First-principles data

[DFT (PBE)] orthorhombic aluminum orthoarsenate (Cmmm): atomic volume = 9.3 Å³/atom; vs observed: AlAsO4 (P3121): volume 13.63 Å³/atom (293 K, diffraction)
[r2SCAN+rVV10] cubic RuSrP (P2_13): atomic volume = 21.1 Å³/atom